Calculated properties

rhombohedral InNaSe₂ [R3̄m], single point on the r2SCAN geometry / G0W0 and the Wannier-Mott model, for the lowest exciton, which may be dark or indirect (remark: estimated for the indirect exciton, with the direct one at 2.36 eV, and with the binding by the Wannier–Mott model) / computed optical band gap: 2.18 eV
half-Heusler NiSnZr, single point on the r2SCAN geometry / G0W0 and the Wannier-Mott model, for the lowest exciton, which may be dark or indirect (remark: estimated for the indirect exciton, with the direct one at 1.29 eV, and with the binding by the Wannier–Mott model) / computed optical band gap: 0.71 eV; vs experimental value: band gap 0.66 eV (half-Heusler, single crystal, ARPES)
PtAs2 [Pa-3], on the r2SCAN structure / G0W0 and the Wannier-Mott model, for the lowest exciton, which may be dark or indirect (remark: estimated for the indirect exciton, with the direct one at 1.23 eV, and with the binding by the Wannier–Mott model) / computed optical band gap: 0.48 eV; vs experimental value: band gap 0.8 eV (polycrystal, thermal gap, approximate, sintered sample, from 700-1000 K data, resistivity vs temperature)
HoNiSb [F-43m], on the r2SCAN structure / G0W0 and the Wannier-Mott model, for the lowest exciton, which may be dark or indirect (remark: estimated for the indirect exciton, with the direct one at 1.44 eV, and with the binding by the Wannier–Mott model; 4f levels left out) / computed optical band gap: 0.54 eV; vs experimental value: band gap 0.15 eV (thermal activation gap)
rutile (O₂Ti), single point on the r2SCAN geometry / r2SCAN with independent particles and G0W0's gap, where absorption reaches 1 per μm / computed optical band gap: 3.71 eV; vs experimental value: band gap 3.05 eV (rutile, crystalline)
cubic Cu₃LiS₄Ti [P4̄3m], single point on the r2SCAN geometry / G0W0 and the Bethe-Salpeter equation, for the lowest exciton, which may be dark or indirect (remark: estimated for the indirect exciton, with the direct one at 2.64 eV) / computed optical band gap: 2.26 eV; vs experimental value: band gap 2.23 eV (powder, diffuse reflectance)
tetragonal O₅S₂Sm₂Ti₂ [I4/mmm], single point on the r2SCAN geometry / G0W0 and the Wannier-Mott model, for the lowest exciton, which may be dark or indirect (remark: with the binding by the Wannier–Mott model; 4f levels left out) / computed optical band gap: 2.24 eV; vs experimental value: band gap 2.1 eV
trigonal Ag₂RbS₄Sb [P3₂21], at the r2SCAN+rVV10 geometry / G0W0 and the Wannier-Mott model, for the lowest exciton, which may be dark or indirect (remark: estimated for the indirect exciton, with the direct one at 2.17 eV, and with the binding by the Wannier–Mott model) / computed optical band gap: 2.04 eV
stannite Cu₂GeSe₄Zn [I4̄2m], structure from HSE06 relaxation / G0W0 and the Wannier-Mott model, for the lowest exciton, which may be dark or indirect (remark: with the binding by the Wannier–Mott model) / computed optical band gap: 0.69 eV; vs experimental value: Cu2GeSe4Zn (I-4): band gap 1.38 eV (powder, diffuse reflectance)
γ-BrCu [F4̄3m], single point on the r2SCAN geometry / r2SCAN with independent particles and G0W0's gap, where absorption reaches 1 per μm / computed optical band gap: 2.46 eV; vs experimental value: band gap 3.05 eV (zinc blende, 298 K)
BiCu3S3 [P212121], on the r2SCAN structure / G0W0 and the Wannier-Mott model, for the lowest exciton, which may be dark or indirect (remark: estimated for the indirect exciton, with the direct one at 1.67 eV, and with the binding by the Wannier–Mott model) / computed optical band gap: 1.54 eV; vs experimental value: optical gap 1.4 eV (direct forbidden Tauc fit, optical absorption)
zircon LuO₄V, single point on the r2SCAN geometry / G0W0 and the Bethe-Salpeter equation, for the lowest exciton, which may be dark or indirect / computed optical band gap: 4.13 eV; vs experimental value: band gap 3.87 eV (luminescence excitation spectra)
BaCuSF [P4/nmm], on the r2SCAN structure / G0W0 and the Bethe-Salpeter equation, for the lowest exciton, which may be dark or indirect / computed optical band gap: 2.90 eV; vs experimental value: band gap 3.2 eV (P4/nmm, 298 K, bulk, undoped)
monoclinic I₆Pb₅S₂ [C2/m], at the r2SCAN+rVV10 geometry / G0W0 and the Wannier-Mott model, for the lowest exciton, which may be dark or indirect (remark: with the binding by the Wannier–Mott model) / computed optical band gap: 2.69 eV; vs experimental value: band gap 1.73 eV (diffuse reflectance)
chalcopyrite AgInS2 [I-42d], on the r2SCAN structure / G0W0 and the Wannier-Mott model, for the lowest exciton, which may be dark or indirect (remark: with the binding by the Wannier–Mott model) / computed optical band gap: 1.68 eV; vs experimental value: band gap 1.9 eV (chalcopyrite, 298 K, low-temperature form)
Ru2Ge3 [P-4c2], on the r2SCAN structure / G0W0 and the Wannier-Mott model, for the lowest exciton, which may be dark or indirect (remark: with the binding by the Wannier–Mott model) / computed optical band gap: 0.60 eV; vs experimental value: band gap 0.34 eV (high-temperature, thermal gap)
orthorhombic FO₅PbSeV [Pbca], single point on the r2SCAN geometry / G0W0 and the Bethe-Salpeter equation, for the lowest exciton, which may be dark or indirect / computed optical band gap: 3.06 eV; vs experimental value: FO5PbSeV (orthorhombic): band gap 2.69 eV
chalcopyrite CuGaSe₂ [I4̄2d], single point on the r2SCAN geometry / G0W0 and the Wannier-Mott model, for the lowest exciton, which may be dark or indirect (remark: with the binding by the Wannier–Mott model) / computed optical band gap: 1.33 eV; vs experimental value: band gap 1.66 eV (bulk sample grown by CVD)